* ZrTiNi2Si2 [#115]: SevenNet-l3i5 (machine-learned potential) average volume per atom 15.5 Å3/atom
* MnPt4Cd3 [Pmmm]: r2SCAN average volume per atom 16.5 Å3/atom
* Mo6Ni7 [#166], +2% uniaxial strain along [1-100]: r2SCAN average volume per atom 12.7 Å3/atom
* AuRhS2 [#194]: N12 average volume per atom 18.5 Å3/atom
* Ba4AgAu2Bi [#166]: PET-OMat-S (machine-learned potential) average volume per atom 36.2 Å3/atom
* USb2O6 [P-3m1]: r2SCAN average volume per atom 13.2 Å3/atom [observed: USb2O6 (C2/m): volume 14.96 Å³/atom (diffraction)]
* Ba2SrFeO6 [#225]: PBEsol average volume per atom 14.6 Å3/atom
* Ta5VCr2 [#139], +3% biaxial strain in the (110) plane: r2SCAN average volume per atom 16.3 Å3/atom
* FeCo2Rh [#12]: PBEsol average volume per atom 11.6 Å3/atom
* Heusler Ni2MnSb [Fm-3m]: PBEsol average volume per atom 13.3 Å3/atom [observed: volume 13.50 Å³/atom (diffraction)]
* C10H15N3O8 [#1]: HSE06+D3 average volume per atom 8.5 Å3/atom [observed: volume 8.78 Å³/atom (291 K, diffraction)]
* theta-TaN [#187], -2.4% biaxial strain in the (10-10) plane: HSE06 average volume per atom 10.3 Å3/atom [observed: unstrained TaN (P-6m2): volume 10.78 Å³/atom (diffraction)]
* LaRhAuGa2 [#129]: HSE06 average volume per atom 20.0 Å3/atom
* Na2AgTl3S6 [#12], +2.25% biaxial strain in the (001) plane: r2SCAN average volume per atom 22.3 Å3/atom
* CaIr2In2 [I4/mmm], +1% uniaxial strain along [001]: vdW-DF-C09 average volume per atom 21.6 Å3/atom
* BaAg2Ge2 [#139], +2.4% uniaxial strain along [100]: PBEsol average volume per atom 22.4 Å3/atom [observed: unstrained BaAg2Ge2 (I4/mmm): volume 22.42 Å³/atom (diffraction)]
* Y2Pt4PbGa [#164]: r2SCAN average volume per atom 20.0 Å3/atom
* tetradymite-type Bi2Te2Se [#166], +1.5% uniaxial strain along [11-20]: PET-MAD-S 1.6+D3(BJ) (machine-learned potential) average volume per atom 32.7 Å3/atom
* NiGeO2 [#1]: PET-OMat-S (machine-learned potential) average volume per atom 12.8 Å3/atom
* Ti4N3 [I4/mmm], at 2.5 GPa: r2SCAN average volume per atom 10.7 Å3/atom
* Rh3NiAl6 [#38], at 12 GPa: PBEsol average volume per atom 12.6 Å3/atom
* NiSeO4 [#63]: r²SCAN+rVV10 (remark: not the ground state) average volume per atom 11.4 Å3/atom [observed: volume 11.58 Å³/atom (diffraction)]
* C6H12N3OP [#160]: PET-OMat-S+D3(BJ) (machine-learned potential) average volume per atom 7.6 Å3/atom [observed: volume 7.89 Å³/atom (diffraction)]
* Al4PAsSb2 [#38], at 1 GPa: r2SCAN average volume per atom 25.0 Å3/atom